First-principles data

wurtzite-derived beryllium silicon nitride, carriers: holes
functional: HSE
m_h* in the lightest direction (HSE06): 0.79 m₀
HSE06 hole effective mass along the heaviest direction: 2.57 m₀
HSE06 hole DOS mass: 1.96 m₀
assured hole DOS mass m_dh calculated with the HSE06 hybrid functional: 1.96 m₀
p-type Fermi surface complexity factor calculated with the HSE06 hybrid functional: 1.6
assured hole complexity factor calculated with the HSE06 hybrid functional: 1.6

AgZn3InS5 (P1, no. 1), neutral S vacancy (V_S)
functional: r²SCAN
change in total cell magnetization due to one vacancy: 0.00 Bohr magnetons

orthorhombic perovskite NdVO3
functional: HSE
cell volume per atom: 11.8 A^3/atom
lab value: NdVO3 (Pm-3m): volume 11.77 Å³/atom (diffraction)

Pu3InN (Pm-3m, no. 221)
functional: r²SCAN
cell volume per atom: 23.2 A^3/atom

Cr8HfMo7F48 (R-3)
functional: r2SCAN+U
heat of formation: -2.99 eV/atom

LiMg2Ag2 (I4/mmm, no. 139), (110) surface
functional: r²SCAN
surface energy γ: 0.85 J m-2

pyrochlore Lu2Ru2O7, Na interstitial (Na_i)
functional: r²SCAN
volume occupied by a single inserted Na atom: 10.8 Å3
change in total magnetization of the cell upon insertion of one Na atom: 0.08 Bohr magnetons

Bi2TeSe5 (Cmcm, no. 63), (131) surface
functional: r2SCAN+rVV10
surface energy γ: 0.26 J m-2

MgHgSe2 (I-42d, no. 122), neutral Se vacancy (V_Se), Se-rich
functional: r2SCAN+rVV10
formation energy E_f: 2.34 eV

Ba3Sc2O7 (I4/mmm, no. 139)
functional: r²SCAN
remark: with most of the surface rearranged
elongation of the equilibrium morphology: 1
degree of flatness of the equilibrium particle shape: 1.12
average surface energy of the equilibrium crystal shape: 0.593 J m-2
energy of formation for a particle 5 nanometres in size: -2.942 eV/atom
Wulff shape sphericity Ψ: 0.87

Zn15PbSi16As16P16 (C2)
functional: r2SCANh
total magnetic moment per atom: 0.00 μ_B/atom

B1 indium arsenide, F interstitial (F_i)
functional: r²SCAN
remark: with the framework broken
F binding energy (one added atom): 2.95 eV

HfTi2Al5 (I4/mmm), (101) surface
functional: r²SCAN
surface energy γ: 1.91 J m-2

CaGa2P2 (P63/mmc)
functional: r²SCAN
bulk modulus: 71 GPa

HgCd4S5 (Cmc21)
functional: r²SCAN
G-modulus: 16 GPa
Young's modulus E: 45 GPa

Zr3SiN (Cmcm, no. 63), (130) surface
functional: r2SCAN+rVV10
work function: 3.84 eV

B2 HfPd
functional: r²SCAN
G-modulus: 29 GPa
Young's modulus E: 81 GPa

Li12BiFe4O3(HPO4)3(PO4)4(OH) (P1, no. 1)
functional: r2SCAN+U
remark: the magnetic order is undecided
total magnetic moment per atom: 0.00 μ_B/atom

SrP2 (P21/c)
functional: HSE
total magnetic moment per atom: 0.00 μ_B/atom

Ca17PbGa18Se18S27 (P3m1, no. 156)
functional: HSE
bandgap calculated with spin–orbit coupling (SOC): 1.41 eV

Rh31Sb (Pm-3m, no. 221)
functional: r²SCAN
computed E_gap: 0.00 eV

K2NaFeO3 (Cmme, no. 67), (101) surface
functional: r²SCAN
surface energy γ: 0.67 J m-2

BaThPd2P2 (P-3m1, no. 164)
functional: r²SCAN
G-modulus: 42 GPa
Young's modulus E: 109 GPa

Nb7VSi8O32 (Cm)
functional: r²SCAN
cell volume per atom: 10.5 A^3/atom

CaSi2B2O8 (Pnma, no. 62)
functional: r²SCAN
bulk modulus: 111 GPa
lab value: bulk modulus 113.6 GPa (danburite, single crystal, isothermal, K' fixed at 4, single-crystal X-ray diffraction)

Ti2Si (I4/mcm, no. 140), (101) surface
functional: GGA-PBEsol
work function: 3.67 eV

Lu2NiIn2Sn4 (Cmmm, no. 65), (151) surface, no spin
functional: GGA-PBEsol
work function: 4.01 eV

CdAsP (I212121, no. 24)
functional: a search for surface states (r2SCAN)
remark: may differ on a face or cut of like energy
computed band gap narrowing due to unoccupied surface states: 0.28 eV
computed intrusion of filled surface bands into the bulk gap: 0.24 eV
computed total in-gap energy width of surface states: 0.51 eV

orthorhombic silver indium sulfide
functional: HSE
computed E_g^dir: 1.61 eV
bandgap calculated with spin–orbit coupling (SOC): 1.61 eV
lab value: band gap 1.98 eV (300 K, polarized electroreflectance)

NbPt3 (Pmmn), (001) surface
functional: RPBE
RPBE adsorption energy of O: 0.12 eV
DFT-RPBE OH adsorption energy: 0.03 eV
RPBE adsorption energy of O relative to that of OH: 0.10 eV

La2FeGaO6 (P21/c, no. 14)
functional: r2SCAN+U
G-modulus: 86 GPa
Young's modulus E: 223 GPa

ThNCl (R-3m), (0001) surface
functional: r2SCAN+rVV10
EA (semi-local DFT): 3.75 eV
semi-local DFT ionization potential (IP): 6.09 eV